Calculated properties

Crystal	Space group	Case	Theory	Remark	Result	lab value
TiNi₅Si	P4/mmm	Co(Ni) (12-fold site), 1 in 20	MS-B86bl	-	density of electronic states g(E) within roughly 0.4 eV on either side of the Fermi level 0.229 states/eV per atom	-
zinc diphosphide(100)	Pna2₁	18.4 Å film	r2SCAN+D3(BJ)	-	calculated smallest direct gap 1.857 eV	bulk ZnP2 (P41212): smallest direct gap 2.46 eV (optical spectra)
lithium niobate-type magnesium metatitanate	-	Na(Ti), 1 in 8	WC	-	total spin moment per cell 3 μB; maximum spin magnetic moment on a single atom 0.642 μB	-
Ca₂Pd₃AgSb₄	P4̄m2	neutral V(Ca), 30-atom cell	v2-sregTM	-	density of electronic states g(E) within roughly 0.4 eV on either side of the Fermi level 0.456 states/eV per atom	-
PH4Br	P4/nmm	neutral H interstitial, 48-atom cell	SCAN+rVV10	-	total spin moment per cell 0.999 μB	-
Sr₆Si₂SO	C2/m	-	DFT (r2SCAN)	doubtful: the cell and its end members may not have kept one structure	enthalpy of mixing ΔH_mix from the Imma end members Sr₃SiO and Sr₃SiS 29.23 meV/atom	-
Sc2Ir3Sn2	R3m	neutral Sc-on-Sn antisite (7-fold site), 28-atom cell, from the pure elements	DFT-PBEsol	-	defect formation energy -0.52 eV	-
MoMn₂Ga	P4/mmm	-	PBEsol+DMFT	-	largest lasting magnetic moment of any d shell in the paramagnetic regime 2.054 μB; maximum instantaneous local moment of a d shell 2.771 μB	-